Calculated properties

compound; space group; functional; density of states within about 0.2 eV of the Fermi energy [states/eV per atom]; average v_F [10⁵ m/s]; ħω_p (directional average) [eV]; directionally averaged resistivity–mean free path product [10⁻¹⁶ Ω m²]; experiment
Mo; Im-3m; r²SCAN; 0.562; 8.408; 8.653; 6.265; "plasma energy 5.78 eV (from infrared Drude fit, optical); Mo (Im-3m): product of resistivity and mean free path 6.2 10⁻¹⁶ Ω m² (film, 295 K, by Fuchs' model, Fuchs-Sondheimer fit of resistivity against thickness)"